Calculations on NiCu3 [Pm-3m] with PW91 (remark: without LO-TO splitting) yield a highest phonon wavenumber at q = 0 (without LO–TO splitting) of 285 cm⁻¹.
Calculations on LaCr2B6 [Immm] with DFT (PBEsol) (remark: without LO-TO splitting) yield a highest phonon wavenumber at q = 0 (without LO–TO splitting) of 836 cm⁻¹.
Calculations on rutile titanium dioxide [P42/mnm] (+1% equibiaxial strain in (001)) with DFT (PBEsol) (remark: without LO-TO splitting) yield a highest phonon wavenumber at q = 0 (without LO–TO splitting) of 778 cm⁻¹. Experiment gives unstrained TiO2 (P42/mnm) a highest zone-centre phonon of 828 cm⁻¹ (300 K, polarised Raman).
With DFT (PBE), we obtain for Pt5InPb [P4/mmm] (remark: without LO-TO splitting) a highest phonon wavenumber at q = 0 (without LO–TO splitting) of 171 cm⁻¹.